Simulation summary

An atomically thin sheet of CrNbS4 (on the lattice of CrNbSe4) was studied in PBEsol, where its theoretical bandgap equals 0.00 eV.
Within HSE06@PBE, HgCd2S3 in #186 is found to have a theoretical bandgap of 1.24 eV.
WNb3O8 in #47 was studied in PW91, where its theoretical bandgap equals 0.00 eV.
K2NiF4-type Ba2ZrS4 (+1% biaxial strain in the (001) plane) was studied in HSE06@PBE, where its theoretical bandgap equals 1.62 eV.
Au4HfS4 in I-42m was studied in HSE06, where its theoretical bandgap equals 0.68 eV.
tetragonal lead titanate (-1.5% uniaxial strain along [001]) was studied in PBE0, where its theoretical bandgap equals 3.90 eV.
AgCu5Sn2 in #6 (+0.75% uniaxial strain along [100]) was studied in LDA, where its theoretical bandgap equals 0.00 eV.
NaCl-type magnesium selenide was studied in HSE06@PBE, where its theoretical bandgap equals 2.71 eV. Experimentally, MgSe (zincblende, F-43m) has a band gap of 4.0 eV.
BiSbSe2Te in #160 (-1.5% biaxial strain in the (0001) plane) was studied in HSE06, where its theoretical bandgap equals 0.73 eV. Measurements on unstrained BiSbSe2Te (tetradymite solid solution, R-3m) find a band gap of 0.3 eV (77 K, scanning tunneling spectroscopy).
Within r2SCAN+rVV10, KLaHfTiO6 in #216 is found to have a theoretical bandgap of 2.83 eV.
Within GW (G0W0@PBE), ScAl3O6 in P-3m1 (-3% biaxial strain in the (0001) plane) is found to have a theoretical bandgap of 6.79 eV.
Pb2HfZrO6 in #123 (at 3 GPa) was studied in LDA, where its theoretical bandgap equals 2.37 eV.